## BiKMg (space group P4/nmm, No. 129)
DFT-r2SCAN results
V/N: 33.6 A^3/atom

## Ca₂O₆SnTi (space group P4/mmm, No. 123)
SevenNet-0 (machine-learned potential) results
V/N: 12.6 A^3/atom

## BN₄Sc₃ (space group Pm, No. 6)
DFT-PBEsol results
V/N: 11.9 A^3/atom

## GeN₂OSi (space group Cm, No. 8), -3% uniaxial strain along [010]
CHGNet 0.3.0+D3(BJ) (machine-learned potential) results
V/N: 12.3 A^3/atom

## ordered Cd₀.₇₅Hg₀.₂₅S₀.₇₅Se₀.₂₅ (space group Pm, No. 6), -1.5% uniaxial strain along [001]
SevenNet-l3i5 (machine-learned potential) results
V/N: 27.2 A^3/atom

## NbO₆RuSr₂ (space group C2/m, No. 12), -1.6% biaxial strain in the (001) plane
DFT-PBEsol results
V/N: 12.2 A^3/atom

## ordered InP₀.₅As₀.₂₅Sb₀.₂₅ (space group Pmm2, No. 25)
DFT-r2SCAN results
V/N: 28.6 A^3/atom

## Ge₂Sc₂Te₅ (space group P3̄m1, No. 164), -0.75% uniaxial strain along [0001]
rev-vdW-DF2 results
V/N: 28.4 A^3/atom

## Rb (elemental rubidium) (space group Im3̄m, No. 229)
DFT-r2SCAN results
V/N: 95.0 A^3/atom
measured: volume 88.37 Å³/atom (77 K, diffraction)

## Mg3Cd5 (space group P3m1), -1.5% uniaxial strain along [1-100]
DFT-PBEsol results
V/N: 21.0 A^3/atom

## InScSe₃ (space group Cm, No. 8)
MACE-MPA-0 (machine-learned potential) results
V/N: 25.8 A^3/atom

## T′-phase praseodymium cuprate, -1% biaxial strain in the (001) plane
DFT-PBE results
V/N: 13.2 A^3/atom
measured: unstrained Pr2CuO4 (I4/mmm): volume 13.69 Å³/atom (diffraction)